First-principles data

According to PBE, the (100) surface of HfWO4 (P-1) (10.0 Å film) has an E<sub>surf</sub> of 1.65 J/m².

At the PBEsol level, TiMo3Ge8 (Pm) shows a volume of 15.7 Å³ per atom.

According to vdW-DF2, the (010) face of monoclinic strontium sulfite (SrSO<sub>3</sub>) (P2<sub>1</sub>/m) (13.1 Å thick film) has a calculated band-gap energy of 3.81 eV.

At the r²SCAN+D4 level, tetragonal AgTeSe<sub>2</sub> (I4/mmm) (remark: doubtful) shows a D(E) averaged from about 0.4 eV below to about 0.4 eV above E<sub>F</sub> of 0.460 states/eV per atom.

According to PBEsol, the (11-20) face of hexagonal WCr<sub>2</sub>P<sub>3</sub> (P-6m2) (4.7 Å thick film) (remark: doubtful) has a D(E) averaged from about 0.2 eV below to about 0.2 eV above E<sub>F</sub> of 0.548 states/eV per atom.

At the LDA level, the (010) face of orthorhombic CoPtSi<sub>2</sub> (Pmc2<sub>1</sub>) (17.7 Å thick film) shows a D(E) averaged from about 0.2 eV below to about 0.2 eV above E<sub>F</sub> of 0.298 states/eV per atom.

At the PBE level, orthorhombic In<sub>3</sub>Al<sub>3</sub>P<sub>2</sub>As<sub>4</sub> (C222) shows a volume of 25.3 Å³ per atom.

According to HSEsol, epsilon-FeSi (P213) has a calculated smallest valence-to-conduction band gap at the same k-point of 1.458 eV. Experiment gives FeSi (P213) a smallest direct gap of 0.08 eV (single crystal, 4.2 K, infrared reflectivity and THz spectroscopy).

At the CHGNet 0.3.0 (machine-learned potential) level, orthorhombic ordered Mg<sub>0.4</sub>Cd<sub>0.2</sub>Zn<sub>0.4</sub>Te (Imm2) shows a volume of 32.6 Å³ per atom.

According to HSEsol, rhombohedral lithium bismuthate (LiBiO<sub>3</sub>) (R-3) has a calculated band-gap energy of 2.62 eV. Experiment gives LiBiO3 (Pccn) an optical gap of 1.8 eV (diffuse reflectance).

According to PBEsol, an ultrathin sheet of CrAsS<sub>4</sub> (remark: not the ground state) has a largest single-site spin moment (m<sub>max</sub>) of 2.631 Bohr magnetons.

At the PBE level, the neutral sodium vacancy (VNa) (9-fold site) in hexagonal sodium bismuthide (P6<sub>3</sub>/mmc) (periodic cell with 24 atoms) (remark: doubtful) shows a net magnetic moment of the simulation cell (spin only) of 0.474 Bohr magnetons and a largest single-site spin moment (m<sub>max</sub>) of 0.080 Bohr magnetons.

At the r²SCAN+rVV10 level, TiAl (P4/nmm) (remark: doubtful: it includes the strain energy of another functional's geometry) shows a ΔH<sub>f</sub> of -0.19 eV per atom. Measurements on TiAl (L10 (γ), P4/mmm) find a formation enthalpy of -75.3 kJ/mol (298 K).

At the PBE level, tetragonal YAlN<sub>2</sub> (P4/mmm) shows a Voigt–Reuss–Hill shear modulus of 130.9 GPa, a Young's modulus (Voigt–Reuss–Hill average) of 313.7 GPa, an elastic stiffness c11 of 354.9 GPa, an elastic stiffness c12 of 61.08 GPa, an elastic stiffness c13 of 98.65 GPa and an elastic stiffness c33 of 332.0 GPa.

At the LDA level, the (100) face of tetragonal Co<sub>2</sub>NiSi<sub>6</sub> (I4/mmm) (5.6 Å thick film) shows a D(E) averaged from about 0.2 eV below to about 0.2 eV above E<sub>F</sub> of 0.432 states/eV per atom.

According to PBE, V substituting for Ta (site 1 of 2) in TaNbC2 (P-6m2) (1 in 9) has an a of 3.708 Å, a lattice parameter c of 13.19 Å, an average distance from the dopant site to its 5 nearest neighbors of 2.113 Å and a change in cell volume per atom of -0.972 %.

According to PBE, a thin film exposing the (001) face of ScAg<sub>2</sub> (roughly 14 Å in thickness, outermost Ag sites occupied by Cu) has a calculated band-gap energy of 0.00 eV.

According to PBE, the (0001) surface of Rh2O3 (R-3c) (4.6 Å film) (remark: doubtful: the gap is so narrow that the bands may be crossed or inverted) has a calculated smallest valence-to-conduction band gap at the same k-point of 0.169 eV. As measured, bulk Rh2O3 (III, Pbca) has a band gap of 1.2 eV.

At the TPSS level, the neutral selenium vacancy (VSe) (6-fold site) in monoclinic BiSbSeTe<sub>2</sub> (Cm) (periodic cell with 30 atoms) shows a calculated maximum gap around the Fermi energy of 0.512 eV and a calculated energy gap between occupied and unoccupied states of 0.512 eV.

According to LDA, a neutral Cu-on-Si antisite (next to 3 Cu and 6 Sc) in ScCuSi (P31m) (27-atom cell, from the pure elements) (remark: doubtful: it includes the strain energy of another functional's geometry) has a formation energy of 2.04 eV.

At the PBEsol level, the (100) face of monoclinic InGaO<sub>3</sub> (C2/m) (6.4 Å thick film) shows an average nearest-neighbor distance of 1.914 Å, a distance between the top and bottom atomic planes of the slab of 4.288 Å and a shortest nearest-neighbor distance of 1.852 Å.

At the r²SCAN level, a tin dopant on an antimony site (SnSb) in a sheet of MnSb<sub>2</sub>F<sub>12</sub> (25% Sn substitution) shows a net magnetic moment of the simulation cell (spin only) of 9 Bohr magnetons and a largest single-site spin moment (m<sub>max</sub>) of 4.064 Bohr magnetons.

According to GFN1-xTB (tight binding), cubic Si<sub>7</sub>C (P-43m) has a D(E) averaged from about 0.4 eV below to about 0.4 eV above E<sub>F</sub> of 0.214 states/eV per atom, a maximum zone-centre phonon frequency ω<sub>max</sub> of the modelled cell of 465.8 1/cm and an alloy formation energy referenced to the Fd-3m phases of carbon and silicon of 172.6 meV per atom.

At the PBEsol level, a (110) film of NiAl (about 14 Å thick, with Fe for the outermost Al) shows a D(E) averaged from about 0.2 eV below to about 0.2 eV above E<sub>F</sub> of 0.685 states/eV per atom, a spin polarisation of the electronic states near the Fermi level of -37.94 % and a largest single-site spin moment (m<sub>max</sub>) of 3.043 Bohr magnetons.